DFT results

crystal & space group & system & observed & theory & remark & result \\
\hline
ScLiSTe & R-3m & - & - & PET-OMat-S (machine-learned potential) & - & G$_{Hill}$ 14.83 GPa; aggregate Young's modulus Y (VRH) 40.24 GPa; elastic modulus C$_{11}$ 64.07 GPa; elastic modulus C$_{12}$ 43.41 GPa; elastic modulus C$_{13}$ 32.77 GPa; elastic modulus C$_{33}$ 75.62 GPa \\
K$_{2}$Na$_{2}$ThS$_{4}$ (potassium sodium thorium sulfide) & C2/m, #12 & - & - & r²SCAN+D4+SOC & doubtful & hole effective mass (harmonic mean over directions) 1.388 m_0 \\
Al$_{5}$NAs$_{4}$ & Imm2, #44 & - & - & PBEsol & - & softest optical mode frequency at q = 0 (negative if unstable) 74.03 cm^-1 \\
Cd$_{2}$SeTe & P3m1, #156 & - & - & PET-OMAD-S (machine-learned potential) & - & elastic modulus C$_{44}$ 11.77 GPa; Poisson's ratio (Hill) 0.364; v$_{L}$ (polycrystal) 3.292 km s⁻¹; aggregate shear-wave velocity V$_{S}$ 1.524 km s⁻¹; Debye temperature from elastic constants 162.5 K \\
VSi$_{2}$ (vanadium disilicide) & P6$_{2}$22, #180 & in the unit cell of HfSi$_{2}$ & - & HISS & without LO-TO splitting & highest Γ-point phonon frequency 307 cm^-1 \\
ScCo$_{3}$B$_{2}$ (scandium cobalt boride) & P6/mmm, #191 & [11$\bar{2}$0] axis strained uniaxially by +3% & unstrained ScCo3B2 (P6/mmm): volume 10.27 Å³/atom (diffraction) & TM & - & atomic volume 10 Å³ per atom \\
Y$_{2}$InCu$_{3}$O$_{6}$ (yttrium indium copper oxide) & C2/m, #12 & - & - & MACE-MPA-0 (machine-learned potential) & - & bulk modulus B 112 GPa \\
Ti-Ru-Ir compound TiRuIr$_{6}$ & P4/mmm, #123 & - & - & SCAN & - & DOS within ~0.2 eV of E$_{F}$ 0.721 states/eV per atom \\
TaAl & P4/nmm & - & - & BLYP & - & atomic volume 18 Å³ per atom \\
Zn$_{5}$SSe$_{2}$Te$_{2}$ & R3m, #160 & - & - & PBEsol & - & hole effective mass (harmonic mean over directions) 0.201 m_0; G$_{Hill}$ 27.08 GPa; aggregate Young's modulus Y (VRH) 70.50 GPa; elastic modulus C$_{11}$ 100.9 GPa; elastic modulus C$_{12}$ 39.77 GPa \\
AlVO$_{4}$ (aluminium vanadate) & C2/m, #12 & - & - & HSE12 & doubtful & hole effective mass (harmonic mean over directions) 3.230 m_0 \\
GaAl$_{2}$N$_{2}$P & Cm, #8 & under biaxial strain of -1.2% in the (100) plane & - & MS0 & - & atomic volume 13 Å³ per atom \\